WMoSe$_3$Te, 2D sheet, uniaxially strained in-plane by +1.5%, normal to a shortest lattice vector by RPBE → electron effective mass 0.46 m_0
SbGa$_3$PAs$_3$ [Pm] by GFN1-xTB (tight binding) (remark: without LO-TO splitting) → highest optical phonon frequency at Γ 334 cm⁻¹
tungsten disulphide [P6$_3$/mmc], -1% (0001) biaxial strain by PBE+D3(BJ) → strain perpendicular to the (0001) plane 0.340 %
ordered Si$_{0.5}$Ge$_{0.5}$ [Ama2], applied [001]–[010] shear of +3% by PBE0 → calculated bandgap energy 1.57 eV [experimental value: Si0.5Ge0.5 (alloy, amorphous): optical gap 1.45 eV (film, hydrogenated a-Si,Ge:H, about 50 at.% Ge, glow discharge, Tauc plot)]
PbAl$_2$S$_4$ [Cccm], ε$_{biax}$ = +2% in the (001) plane, all other strains zero by DFT (PBEsol) → mean NN distance 2.388 Å, d$_{min}$(Al–first shell) 2.270 Å, longest Al–neighbour distance in the first coordination sphere 2.301 Å
Li$_2$MgZrO$_4$ [I$\bar{4}$m2], uniaxial [001] strain of +0.8% by PET-MAD-S 1.6 (machine-learned potential) → mean atomic volume 10.0 Å3/atom
ScAl$_3$O$_6$ [Cm] by DFT (PBE) → calculated lowest direct bandgap 3.395 eV
HfSTe, sheet, -1% biaxial strain in its plane by DFT (PBE) (remark: without LO-TO splitting) → highest optical phonon frequency at Γ 290 cm⁻¹
AgCuSn$_2$ [P$\bar{6}$m2] by PET-OMat-S (machine-learned potential) → Voigt–Reuss–Hill shear modulus 15.78 GPa, Young's modulus (Voigt–Reuss–Hill average) 43.53 GPa, single-crystal elastic constant C11 77.28 GPa, single-crystal elastic constant C12 63.14 GPa, single-crystal elastic constant C13 41.97 GPa, single-crystal elastic constant C33 92.29 GPa
ScMg$_2$Se$_3$F [P$\bar{6}$m2] by DFT (PBEsol) → electron effective mass 0.66 m_0
AlInP2 [P4/mmm] by rVV10 → ΔH$_f$ -0.06 eV/atom
Ca3BiVO7 [I4mm] by DFT-LDA → calculated bandgap energy 0.00 eV
CdSnO$_2$ [P4/mmm] by LAK → calculated bandgap energy 0.00 eV
Ca$_2$AsVO$_6$ [I4/m] by DFT (PBE) (remark: doubtful: the run may have ended in a false, metastable or unconverged electronic or spin state) → mean atomic volume 11.1 Å3/atom
ZnV$_2$O$_4$ [I4$_1$/amd], uniaxial [110] strain of -1.2% by DFT-LDA → net magnetic moment μ 0.00 μB per atom
lead(II) selenide, 2D sheet by DFT (PBEsol) → calculated lowest direct bandgap 1.124 eV
MnFe$_3$ [C2/m], uniaxial [001] strain of +4.5% by DFT (PBE) → mean atomic volume 11.3 Å3/atom
HfTiS4 [P-4m2] by DFT (PBE) → frequency of the lowest Γ-point optical mode (negative values denote imaginary frequencies) -117.9 cm⁻¹
ordered Hf$_{0.5}$Zr$_{0.5}$O$_2$ [P$\bar{4}$m2] by HSEsol → calculated bandgap energy 5.84 eV
fluorite-type yttrium(II) hydride by PET-MAD-S 1.6 (machine-learned potential) → Voigt–Reuss–Hill shear modulus 47.21 GPa, Young's modulus (Voigt–Reuss–Hill average) 115.9 GPa, single-crystal elastic constant C11 115.8 GPa, single-crystal elastic constant C12 48.57 GPa, single-crystal elastic constant C44 59.30 GPa, ν (Hill average) 0.228 [experimental value: shear modulus 56.6 GPa (polycrystal, resonant ultrasound spectroscopy), Young's modulus 139 GPa (polycrystal, resonant ultrasound spectroscopy)]
TaAs2 [I4/mmm], on the lattice of WAs2 by PBE+D3(BJ) (remark: doubtful) → average v$_F$ 5.180 10⁵ m/s
lead diiodide, 2D sheet by DFT (PBEsol) → electron affinity 3.88 eV
HfGeSi$_2$O$_8$ [Immm], keeping the HfSnSi$_2$O$_8$ lattice by DFT (PBEsol) → electron effective mass 0.31 m_0
TaNb$_3$C$_2$N$_2$ [Pmm2] by BLYP → near-Fermi-level density of states (DOS, window half-width ≈ 0.2 eV) 0.590 states/eV per atom